First-principles data

cubic SnSi3Ge4 (P-43m), -1% biaxial strain in the (001) plane by HSE06@PBE → calculated band-gap energy 0.68 eV
Y2MgSe4 (P3m1), at 1.5 GPa by GGA-PBEsol → unit-cell parameter a 4.615 angstrom, lattice parameter c 11.80 angstrom, ρ_calc 3.951 g/cm³, average nearest-neighbor distance 2.597 angstrom, average distance from the Mg site to its first coordination shell 2.431 angstrom
trigonal Mo4SSe4Te3 (P3m1), +1% biaxial strain in the (0001) plane by PET-OMat-S+D3(BJ) (machine-learned potential) → lowest ω_opt(Γ) (< 0 if imaginary) 17.50 1/cm
Sc2TaVO8 (I-4), +3% biaxial strain in the (001) plane by GGA-PBEsol (remark: doubtful) → hole effective mass (harmonic mean over directions) 1.954 mₑ
tetragonal W3MoO12 (P4/mmm), +1% biaxial strain in the (110) plane by DFT-LDA → strain perpendicular to the (110) plane -0.790 %
GaP (R-3m), at 8 GPa by r²SCAN+D3(BJ) → cell volume per atom 18.8 Å³ per atom; vs experiment: GaP (F-43m) at ambient pressure: volume = 20.24 Å³/atom (diffraction)
GaAsP2S6 (P21) by DFT-LDA → hole effective mass (harmonic mean over directions) 0.654 mₑ
SrCo2O3 (Cmmm), no spin by GGA-PBEsol (remark: doubtful: it includes the strain energy of another functional's geometry) → energy relative to the ferromagnetically initialized state 77.84 meV per Co atom
rhombohedral Ca2CdZn2O5 (R3m) by MACE-MPA-0 (machine-learned potential) → formation energy -1.97 eV atom⁻¹
rhombohedral LiAlS2 (R3m) by GGA-PBEsol → formation energy -1.15 eV atom⁻¹
rhombohedral Ga3Al4As7 (R3m), R3m order with 43% unlike pairs by GGA-PBE → formation energy -0.42 eV atom⁻¹
ScInO3 (R32), +1% biaxial strain in the (0001) plane by r²SCAN → strain perpendicular to the (0001) plane -0.980 %
Cu3GaN (Pm-3m) by GGA-PBEsol → mean density of states in a window of roughly ±0.2 eV centred on E_F 0.372 states/eV per atom
Sb2AsPSe8, 2D form by GGA-PBEsol (remark: doubtful: the gap is so narrow that the bands may be inverted) → hole effective mass (harmonic mean over directions) 0.461 mₑ
Ga5P4As (R3m) by GFN1-xTB (tight binding) (remark: without LO-TO splitting) → ω_max(Γ) 340 1/cm
ScAl4BN6 (P3m1), at 4.5 GPa by HSEsol → calculated smallest direct gap 3.526 eV